Calculated properties

Formula	Space group	Theory	Remark	Cell volume per atom [Å^3/atom]	experiment
Ba3CaTe3Se	Amm2	GGA-PBEsol	-	37.7	-
molybdenum carbide Mo2C	R-3m	r2SCAN meta-GGA	-	12.4	-
beryllium zinc telluride BeZnTe2	Cm	PET-MAD-S 1.6 (machine-learned potential)	-	25.6	-
lanthanum selenide LaSe2	Immm	GGA-PBEsol	-	28.3	-
Cl2 I1 Na1	P6_3/mmc	HSE06 hybrid DFT	-	33.1	-
Ag2 Br1 Cl1	I-42d	GFN1-xTB (tight binding)	-	29.6	-
Fe6 Ge2 Si1	P-62m	PET-OMat-S (machine-learned potential)	-	12.3	-
Ir1 La1 O1 Sb1	P4/nmm	SevenNet-0 (machine-learned potential)	-	21.0	-
K2 O4 P1 Tl1	I-42m	SevenNet-l3i5 (machine-learned potential)	-	18.5	-
Ge1 Mg2 N4 Sn1	I-4	r2SCAN meta-GGA	-	12.8	-
Ce2SO3	Pn-3m	r2SCAN meta-GGA	-	16.0	-
tantalum niobium carbide Ta2NbC3	P-3m1	GGA-PBEsol	-	11.0	-
H2 Hf2 I2 Se1 Te1	Pm	r2SCAN+D3(BJ)	-	21.8	-
B4AlSb3As2	Imm2	GGA-PBEsol	-	17.7	-
lead cadmium mercury selenide PbCd2HgSe4	I-42m	GGA-PBEsol	-	30.9	-
Au2 C4 Ge1 Hf8 Si1	Imm2	PET-OMat-S (machine-learned potential)	-	16.2	-
cobalt silicide CoSi	C2/m	GGA-PBEsol	-	11.5	-
Ta-W-Ir compound TaW4Ir5	P4/mmm	GGA-PBEsol	-	14.9	-
Al2 As1 In4 N3 P2	R3	GGA-PBEsol	-	18.3	-
Sc3AsSe2	C2/m	GGA-PBEsol	-	19.7	-
uranium copper antimonide UCuSb2	P4/nmm	GGA-PBEsol	-	21.4	-
Hf1 S3 Te1 Zr1	Cm	rev-vdW-DF2	-	24.6	-
cesium mercury telluride Cs2HgTe2	Ibam	HSE06 hybrid DFT	-	47.0	-
Sr-Ca-Mg-Pt compound SrCaMg4Pt2	Pm	r2SCAN meta-GGA	-	23.8	-
Co-Ni-Cu compound CoNiCu3	Cm	r2SCAN meta-GGA	-	11.1	-
copper oxide Cu2O	P4_32_12	GGA-PBEsol	-	12.4	Cu2O (Pn-3m): volume 12.96 Å³/atom (diffraction)
cobalt sulfide CoS2	Pa-3	CHGNet 0.3.0 (machine-learned potential)	-	13.8	volume 14.16 Å³/atom (295 K, diffraction)
C2 O1 Ti3	C2/m	r2SCAN+D3(BJ)-ATM	-	9.9	-
Bi8TeSe3S2	Pm	r2SCAN+D3(BJ)	-	30.7	-
magnesium mercury zinc selenide MgHgZn2Se4	Cm	GGA-PBEsol	-	24.8	-
Ca-Ir-Rh-Zn compound Ca2IrRhZn4	Amm2	r2SCAN+SOC	-	18.9	-
Au6Cu	I4/mmm	HSE06 hybrid DFT	doubtful: the cells may differ in a second way, such as a distortion that only some of them made, so their differences needn't come from the stated change	16.8	-